Computed values

compound, symmetry, case, theory, result, experiment
MoCu2Al, P4/mmm, -, MACE-MPA-0 (machine-learned potential), elastic stiffness coefficient c44 112.8 GPa; Poisson's ratio (Hill) 0.357; longitudinal wave velocity of the polycrystalline aggregate 5.697 km s⁻¹; transverse elastic wave velocity in the polycrystal 2.690 km s⁻¹; Debye temperature derived from elastic moduli 380.7 K, -
HfNbTa2Mo4, "P4/mmm, tetragonal", -, SevenNet-0 (machine-learned potential), elastic stiffness coefficient c44 22.67 GPa; Poisson's ratio (Hill) 0.433; longitudinal wave velocity of the polycrystalline aggregate 4.507 km s⁻¹; transverse elastic wave velocity in the polycrystal 1.554 km s⁻¹; Debye temperature derived from elastic moduli 203.4 K, -
Hg5Se2Te3, "I-4m2, tetragonal", -, Stillinger-Weber (force field), elastic stiffness coefficient c44 19.25 GPa; Poisson's ratio (Hill) 0.345; longitudinal wave velocity of the polycrystalline aggregate 2.857 km s⁻¹; transverse elastic wave velocity in the polycrystal 1.389 km s⁻¹; Debye temperature derived from elastic moduli 147.3 K, -
cadmium sulfide, "P3221, trigonal", using the HgS cell parameters, PET-MAD-S 1.6+D3(BJ) (machine-learned potential), elastic stiffness coefficient c44 23.08 GPa; Poisson's ratio (Hill) 0.288, "unstrained CdS (hexagonal, P63mc): Poisson's ratio 0.38 (polycrystal, 293 K)"
TaCu, R-3m, -, PET-OMat-S (machine-learned potential), elastic stiffness coefficient c44 50.49 GPa, -
palladium, -, -, PBE, elastic stiffness coefficient c44 63.25 GPa; Poisson's ratio (Hill) 0.383; longitudinal wave velocity of the polycrystalline aggregate 4.413 km s⁻¹; transverse elastic wave velocity in the polycrystal 1.923 km s⁻¹; Debye temperature derived from elastic moduli 260.4 K, "C44 71.7 GPa (fcc, 298 K), Poisson's ratio 0.393 (polycrystal, 291 K, pure, cast), longitudinal speed of sound 4.57 km/s (ultrasonic), transverse speed of sound 1900 m/s (fcc), Debye temperature 274 K (compiled low-temperature limit)"
TaAlN2, "P-3m1, trigonal", -, SevenNet-l3i5 (machine-learned potential), elastic stiffness coefficient c44 121.3 GPa; Poisson's ratio (Hill) 0.251; longitudinal wave velocity of the polycrystalline aggregate 7.131 km s⁻¹; transverse elastic wave velocity in the polycrystal 4.110 km s⁻¹; Debye temperature derived from elastic moduli 635.7 K, -
Co5CuSn6, P-3m1, -, PET-OMat-S (machine-learned potential), elastic stiffness coefficient c44 66.94 GPa; Poisson's ratio (Hill) 0.336; longitudinal wave velocity of the polycrystalline aggregate 4.207 km s⁻¹; transverse elastic wave velocity in the polycrystal 2.091 km s⁻¹; Debye temperature derived from elastic moduli 268.6 K, -